formula  symmetry  functional  ΔH_f [eV/atom]  measured
Pb2HgO2Cl2  C2/m  optB86b-vdW  -1.13  -
hexagonal Ag5Ba  P6/mmm  PBE  -0.18  -
trigonal Ta6CN2  P-31m  r²SCAN  -0.91  -
tetragonal CuRuCsAs2  I-4m2  r²SCAN+rVV10  -0.35  -
trigonal Pt3OsB  P-3m1  r²SCAN  -0.09  -
tetragonal Ir6BaB2  P4/mmm  PBE  -0.15  -
K2BeH4  P21/m  r²SCAN+rVV10  -0.36  -
orthorhombic PtTi  Cmcm  PBE  -0.91  -
CsPb4LaF12  C2/m  r²SCAN  -3.01  -
LaCuGaGe2  I4mm  r²SCAN  -0.53  -
monoclinic barium hexaselenodiphosphate(IV)  P21/c  r²SCAN+rVV10  -1.22  -
C40 tantalum disilicide  P6222  PBE  -0.48  formation enthalpy -119.3 kJ/mol (298 K)
rutile magnesium difluoride  -  r²SCAN  -3.83  formation enthalpy -1123.4 kJ/mol (298 K)
rhombohedral ZrCsTe2  R-3m  r²SCAN+rVV10  -1.17  -
rhombohedral LuCsS2  R-3m  r²SCAN+rVV10  -2.12  -
alpha-thorium(IV) silicate  -  r²SCAN  -3.63  formation enthalpy -2118 kJ/mol (by oxide melt solution calorimetry)
tetragonal RuLaGe  P4/nmm  r²SCAN+rVV10  -0.74  -
trigonal AgGeI3  P3m1  r²SCAN+rVV10  -0.23  -
orthorhombic Yb3SiO  Pnma  r²SCAN+rVV10  -1.69  -
tetragonal magnesium gallium selenide  P-42m  HSE06+D3  -0.90  -
orthorhombic Ta4ZrB10  Cmmm  r²SCAN  -0.76  -
tetragonal AuPtNb  P4/nmm  r²SCAN  -0.42  -
beta-PbLi  Pm-3m  r²SCAN+rVV10  -0.31  formation enthalpy -61.2 kJ/mol (β-brass type, 298 K)
Bi2Pd2Pt7Te6  R3m  r²SCAN+rVV10  -0.31  -
tetragonal yttrium oxide bromide  P4/nmm  r²SCAN+D4  -3.26  -
CaAl2Si2  P-3m1  PBEsol  -0.30  -
LaAu  Pm-3m  PBE  -0.78  -
trigonal Cd3Ti2  P-3m1  r²SCAN+rVV10  0.02  -
monoclinic rubidium bisulfide  P21/m  r²SCAN+rVV10  -0.92  RbHS (R-3m): formation enthalpy -268.2 kJ/mol (298 K)
Re2PI3  P21  r²SCAN+rVV10  0.02  -
rhombohedral LaSr2N2  R-3m  r²SCAN+rVV10  -1.06  -
L12 Ga3Sc  -  r²SCAN  -0.51  -